MgCu2-type SrAl2 (Fd-3m, #227)
functional: DFT (PBEsol)
remark: without LO-TO splitting
top optical phonon: 304 cm⁻¹

tungsten molybdenum oxide WMoO4 (P-42_1m, #113)
functional: MACE-MPA-0 (machine-learned potential)
remark: doubtful: it relaxed to a cell whose proportions differ from the given one's by over 8%; without LO-TO splitting
top optical phonon: 654 cm⁻¹

ZrS2, sheet
functional: LAK
remark: without LO-TO splitting
top optical phonon: 349 cm⁻¹

GeSiO4 (Cmmm, #65), [100] axis strained uniaxially by -2.4%
functional: DFT (PBE)
remark: without LO-TO splitting
top optical phonon: 874 cm⁻¹

hexagonal-diamond Ge (P63/mmc), -0.8% biaxial strain in the (10-10) plane
functional: DFT (PBEsol)
remark: doubtful: the k-mesh, or the interpolation on it, may be too coarse; without LO-TO splitting
top optical phonon: 298 cm⁻¹
expt.: unstrained Ge (4-layer polytype, P63/mmc): highest zone-centre phonon = 299 cm⁻¹ (powder, Raman)

potarite (PdHg)
functional: DFT (PBE)
remark: without LO-TO splitting
top optical phonon: 147 cm⁻¹

Heusler Rh2CuSn, +3.6% biaxial strain parallel to (001), zero out-of-plane strain
functional: DFT (r2SCAN)
remark: without LO-TO splitting
top optical phonon: 178 cm⁻¹

magnesium zirconium oxide Mg2ZrO4 (Fd-3m, #227)
functional: rigid-ion Morse (force field)
remark: without LO-TO splitting
top optical phonon: 907 cm⁻¹

lithium vanadium niobium sulfide Li2VNbS6 (R3, #146)
functional: SevenNet-l3i5 (machine-learned potential)
remark: without LO-TO splitting
top optical phonon: 450 cm⁻¹

L10 PtZn (P4/mmm), +2% biaxial strain in the (001) plane, other dimensions held
functional: DFT (PBE)
remark: without LO-TO splitting
top optical phonon: 170 cm⁻¹

Sr2Zr2OSe5 (Amm2, #38)
functional: MACE-MPA-0 (machine-learned potential)
remark: without LO-TO splitting
top optical phonon: 545 cm⁻¹

alpha-dirhodium trioxide
functional: DFT (r2SCAN)
remark: without LO-TO splitting
top optical phonon: 627 cm⁻¹

tritungsten carbide (Pnma, #62)
functional: PET-OMat-S (machine-learned potential)
remark: without LO-TO splitting
top optical phonon: 605 cm⁻¹

HfSSe (P21/m), +1.6% uniaxial strain along [001]
functional: SevenNet-l3i5+D3(BJ) (machine-learned potential)
remark: without LO-TO splitting
top optical phonon: 314 cm⁻¹

zirconium tantalum germanide ZrTaGe2 (Pmmm, #47)
functional: DFT (PBE)
remark: without LO-TO splitting
top optical phonon: 282 cm⁻¹

lead germanide PbGe3 (P6_3mc, #186)
functional: PET-OMat-S (machine-learned potential)
remark: without LO-TO splitting
top optical phonon: 239 cm⁻¹

zinc-blende GaN (F-43m)
functional: DFT (PBEsol)
remark: without LO-TO splitting
top optical phonon: 537 cm⁻¹
expt.: highest zone-centre phonon = 552 cm⁻¹

niobium sulfide Nb2S5 (I4/mmm, #139)
functional: SevenNet-l3i5 (machine-learned potential)
remark: doubtful: it relaxed to a cell whose proportions differ from the given one's by over 8%; without LO-TO splitting
top optical phonon: 480 cm⁻¹

TiTaCSi (R3m, #160)
functional: MACE-MPA-0 (machine-learned potential)
remark: without LO-TO splitting
top optical phonon: 547 cm⁻¹

MnFe2Co intermetallic (P3m1, #156)
functional: SevenNet-0 (machine-learned potential)
remark: without LO-TO splitting
top optical phonon: 370 cm⁻¹

InGaPAs (Pmm2, #25), +0.75% (001) biaxial strain
functional: MACE-MPA-0+D3(BJ) (machine-learned potential)
remark: without LO-TO splitting
top optical phonon: 317 cm⁻¹

CaMg2Bi2 intermetallic (P-3m1, #164), [1-100] axis strained uniaxially by +1%
functional: DFT (PBEsol)
remark: without LO-TO splitting
top optical phonon: 232 cm⁻¹

Sn3C2Ge (P6_3mc, #186)
functional: PET-OMat-S (machine-learned potential)
remark: without LO-TO splitting
top optical phonon: 532 cm⁻¹

β′-AgZn (Pm-3m)
functional: PET-OMat-S (machine-learned potential)
remark: without LO-TO splitting
top optical phonon: 144 cm⁻¹